{"compound": "Be6PbGe5P12(232) surface", "space_group": "P1", "method": "r²SCAN", "remark": "may be polar", "surface formation energy [J/m2]": 1.13}
{"compound": "MgZnGaS3Cl", "space_group": "P2/c", "system": "(100) surface", "method": "r²SCAN", "VBM depth below vacuum [eV]": 7.13}
{"compound": "barium platinum silicide BaPtSi", "space_group": "P213", "method": "r²SCAN", "cell volume per atom [Å^3/atom]": 24.8}
{"compound": "K2ZnSiSe4", "space_group": "I-42m", "method": "r2SCAN+rVV10", "net magnetization [μ_B/atom]": 0.00}
{"compound": "MnPtSb", "space_group": "F-43m", "method": "r²SCAN", "net magnetization [μ_B/atom]": 1.39, "lab value": "saturation moment per atom = 1.36 μB (polycrystal, 100 K, magnetometry)"}
{"compound": "SnNbO3F", "space_group": "P21/c", "system": "(100) surface", "method": "r2SCAN+rVV10", "VBM depth below vacuum [eV]": 6.47}
{"compound": "Hf2Zr4SiBr12", "space_group": "P-1", "method": "r2SCAN+rVV10", "compression modulus [GPa]": 33}
{"compound": "Zn7AlOF15", "space_group": "Pmm2", "method": "r2SCAN+rVV10", "formation energy per atom [eV per atom]": -2.72}